DFT results

compound; symmetry; method; remark; volume [Å³ per atom]; lab value
La₂N₄W; Fddd; DFT (PBEsol); -; 16.6; -
aluminum telluride (Al₂Te₃); I4₁md; DFT (PBEsol); -; 34.6; -
Cu₆Pt; I4/mmm; r2SCAN meta-GGA; -; 12.1; -
Ba4Mg4Ag4AlGa3; R3m; PET-OMAD-S (machine-learned potential); -; 27.8; -
indium monosulfide (InS); C2/m; rev-vdW-DF2; -; 26.8; InS (Pnnm): volume = 23.29 Å³/atom (diffraction)
BiNO₄; Aem2; HSE06+D3; -; 13.6; -
CdSnTe₂; P4/mmm; r2SCAN meta-GGA; -; 30.0; -
Na₂S₄SnZn; I-42m; DFT (PBEsol); -; 24.5; -
Co₆GaInSc₄; P-3m1; HSE06 hybrid DFT; doubtful: it relaxed to a cell whose proportions differ from the given one's by over 8%; 16.0; -
cadmoselite (cadmium selenide); -; mBEEF; -; 29.3; volume = 28.05 Å³/atom (diffraction)
O₆Ti₂W; P-31m; DFT (PBEsol); -; 10.4; -
CaCuLaNi; Amm2; PET-OMat-S (machine-learned potential); -; 23.3; -